[DFT-PBEsol] HgSe [P3221], -2.25% uniaxial strain along [1-100], other dimensions held: computed Eg (direct) = 0.602 eV [observed: unstrained HgSe (F-43m): band gap 0.0 eV (zero-gap material)]
[DFT-HSE06] ordered Cs2AuP0.5Sb0.5 [Amm2, #38]: computed Eg (direct) = 1.733 eV
[HLE17] Ga2AlP2N [I-4m2]: computed Eg (direct) = 1.259 eV
[DFT (LDA)] MgPb3Se3Te [R3m, #160], lattice fixed to that of CdPb3Se3Te: computed Eg (direct) = 1.203 eV
[DD-r2SCANH] lead calcium oxide PbCaO2 [Pnma, #62], at a pressure of 8 GPa: computed Eg (direct) = 3.713 eV
[WC] KSiH3 [P21/m], on the lattice of RbSiH3: computed Eg (direct) = 2.246 eV
[LAK] K2O4Te [I4/mmm, #139]: computed Eg (direct) = 2.944 eV
[DD-r2SCANH] gallium aluminum nitride GaAl2N3 [Imm2, #44], +1.5% [001] uniaxial strain, lateral dimensions fixed: computed Eg (direct) = 5.137 eV [observed: GaAl2N3 (alloy, P63mc): band gap 4.87 eV (film, optical transmittance and reflectance)]
[DFT (LDA)] aluminum selenide AlSe [R3m, #160]: computed Eg (direct) = 1.834 eV
[DFT-PBEsol] thortveitite-type O7Si2Y2, biaxially strained by -2% in the (001) plane: computed Eg (direct) = 5.015 eV
[GW (G₀W₀@HSE06)] cinnabar (HgS): computed Eg (direct) = 2.673 eV [observed: band gap 2.1 eV (red HgS)]
[DFT-r2SCAN] InGaAl4N3P3 [Cm], -1.5% uniaxial strain along [100]: computed Eg (direct) = 0.873 eV
[HSE06+D3] InGa3Te3S [P3m1], at 1 GPa: computed Eg (direct) = 1.243 eV
[evGW0@r2SCAN] Ag2Ga2SeSTe2 [C2], +1% biaxial strain in the (001) plane, other dimensions held: computed Eg (direct) = 1.376 eV
[DFT-HSE06] Br5ClInSr2Tl [P1, #1]: computed Eg (direct) = 4.419 eV
[r2SCAN+D3(BJ)] Mg2CdZnSe4 [P-4m2], -1% biaxial strain in the (110) plane: computed Eg (direct) = 2.194 eV
[DFT-HSE06] pyroxene-type BiGaO3, -2.4% [001] uniaxial strain: computed Eg (direct) = 3.235 eV
[DFT-r2SCAN] aluminum oxide AlO [Imm2, #44], lattice fixed to that of GaO: computed Eg (direct) = 3.089 eV
[DFT-HSE06] Ba3NbS9SrTa [P3m1, #156]: computed Eg (direct) = 1.321 eV
[vdW-DF-cx] magnesium cadmium tungsten nitride MgCd2WN4 [I-42m, #121]: computed Eg (direct) = 2.132 eV
[DSH] TeSe3O8 [Ama2], -1% uniaxial strain along [010]: computed Eg (direct) = 6.056 eV
[PBEsol+D3(BJ)] magnesium indium oxide Mg3In2O6 [R3m, #160]: computed Eg (direct) = 1.567 eV
[rMGGAC] tin zinc telluride Sn2Zn3Te5 [I-4m2, #119]: computed Eg (direct) = 0.984 eV
[M06] Li2HgBr4 [I-42m]: computed Eg (direct) = 4.306 eV
[DFT-HSE06] ordered Ga0.8Al0.2P0.6As0.4 [R3m, #160], biaxially strained by +3% in the (10-10) plane: computed Eg (direct) = 1.641 eV
[B3LYP] Al3As2P [Imm2, #44]: computed Eg (direct) = 2.959 eV
[DFT-HSE06] AlBN2 [Pm, #6], at a pressure of 2.5 GPa: computed Eg (direct) = 4.576 eV
[DD-PBE0] Cu2S3Si [Imm2, #44]: computed Eg (direct) = 1.112 eV [observed: Cu2S3Si (Cc): band gap 2.56 eV (powder)]
[DFT (LDA)] NaNbO3 [P4mm]: computed Eg (direct) = 2.559 eV [observed: NaNbO3 (Pbcm): smallest direct gap 4.45 eV (295 K, spectroscopic ellipsometry)]
[DFT-HSE06] Mg2STe [R3m], +3% shear strain between [1-100] and [0001]: computed Eg (direct) = 2.317 eV
[DFT-HSE06] potassium silver zinc oxide KAgZn3O4 [Cm, #8], biaxially strained by +2.4% in the (010) plane: computed Eg (direct) = 1.629 eV, E_strained − E_unstrained = 7.539 meV/atom, avg. in-plane stress (+ = tension) = 3.549 GPa
[GW (G₀W₀@HSE06)] gallium aluminum phosphide GaAl5P6 [P-4m2, #115]: computed Eg (direct) = 2.478 eV